First-principles data

Task: estimate the HISS result for the (100) surface of NaCd2InS4 in I-42m (15.1 Å film).
Answer: calculated smallest direct gap 2.673 eV

Task: estimate the r2SCAN meta-GGA result for a neutral Li vacancy (site 2 of 2) in LiO in P-6m2 (48-atom cell).
Answer: calculated widest band gap in the vicinity of the Fermi level 2.545 eV and calculated ε(lowest unoccupied) − ε(highest occupied) 0.000 eV
As measured, undoped LiO (P63/mmc) has an optical gap of 3.0 eV (powder, 295 K, UV/Vis diffuse reflectance).

Task: estimate the r2SCAN meta-GGA result for an Al dopant on a Sn site (Al(Sn)) (site 2 of 3) in Sn6Nb6Ca in #191 (1 in 18).
Answer: substitutional energy 0.47 eV

Task: estimate the HSE06 hybrid DFT result for a neutral Al vacancy in Ba2Al in I4/mmm (27-atom cell).
Answer: DOS near EF (about ±0.4 eV) 0.788 states/eV per atom

Q: What does PET-OMat-S (machine-learned potential) give for Sn3In8 in #12 (remark: doubtful: it relaxed to a cell whose proportions differ from the given one's by over 8%)?
A: The V/N is 27.8 Å³/atom.

Q: What does r2SCAN meta-GGA give for an isolated sheet of VTeSe4?
A: The IP is 5.17 eV.

Q: What does SCAN+rVV10 give for a P dopant on an O site (P(O)) (site 1 of 4) in SnHf3O8 in #3 (1 in 16)?
A: The total spin magnetic moment of the cell is 1 μB and the largest atomic spin magnetic moment is 0.336 μB.

Q: What does r2SCAN meta-GGA give for the (11-20) VTiC2 surface in #194 (6.0 Å film) (remark: doubtful: the cells may be in different spin or electronic states, so their differences needn't come from the stated change)?
A: The work function φ is 3.71 eV.

Q: What does rVV10 give for a N dopant on a S site (N(S)) (site 1 of 8) in NbZrHf2S8 in #156 (1 in 24)?
A: The substitutional energy is 1.49 eV.

Q: What does r2SCAN+rVV10 give for a neutral missing Fe atom (v(Fe)) in GaFeCr2N in #123 (30-atom cell, from the pure elements)?
A: The E_form is -0.34 eV.

Task: estimate the HSE06 hybrid DFT result for a neutral Li interstitial defect (Li(i)) in americium(III) chloride in #176 (24-atom cell) (remark: doubtful).
Answer: DOS near EF (about ±0.4 eV) 0.288 states/eV per atom and spin polarization P close to the Fermi level 100 %

Task: estimate the HSE06 hybrid DFT result for the (100) Cr3WV2 surface in #65 (6.2 Å film).
Answer: DOS near EF (about ±0.2 eV) 0.888 states/eV per atom

Task: estimate the r2SCAN meta-GGA result for AuAgCs2Br2Cl4 in #69.
Answer: average Br nearest-neighbor distance 2.494 Å

Q: What does AM05+U give for CsRbMnI6 in F-43m?
A: The largest atomic spin magnetic moment is 4.339 μB.

Task: estimate the r2SCAN meta-GGA result for a Sb dopant on a Ge site (Sb(Ge)) in GaZn2LaGe in #67 (1 in 6).
Answer: substitutional energy 0.41 eV

Q: What does PBEsol+SOC give for Cr substituting for Cd in stannite Cu2CdSnS4 in I-42m (1 in 4)?
A: The total spin magnetic moment of the cell is 3.927 μB, the largest atomic spin magnetic moment is 3.463 μB and the largest orbital moment magnitude on any atom is 0.060 μB.